* chalcopyrite MgSiAs$_{2}$: WC V/N 23.8 Å³/atom
* alpha-LiGaO$_{2}$: PW91 V/N 9.3 Å³/atom [observed: LiGaO2 (Pna21): volume 10.75 Å³/atom (diffraction)]
* Cd2AsCl in P3m1: SevenNet-0 (machine-learned potential) V/N 31.2 Å³/atom
* high quartz (SiO$_{2}$): PET-OMAD-S (machine-learned potential) V/N 13.9 Å³/atom [observed: volume 13.23 Å³/atom (diffraction)]
* GaSb-I, +1.6% [001] uniaxial strain: PET-OMat-S (machine-learned potential) V/N 30.2 Å³/atom
* SnGeO2 in Cmc21: rev-vdW-DF2 V/N 16.5 Å³/atom
* Ta$_{2}$VC$_{3}$ in P$\bar{3}$m1: GGA-PBE V/N 10.5 Å³/atom
* Sr3NbZr2O9 in P4/mmm: GGA-PBEsol V/N 13.7 Å³/atom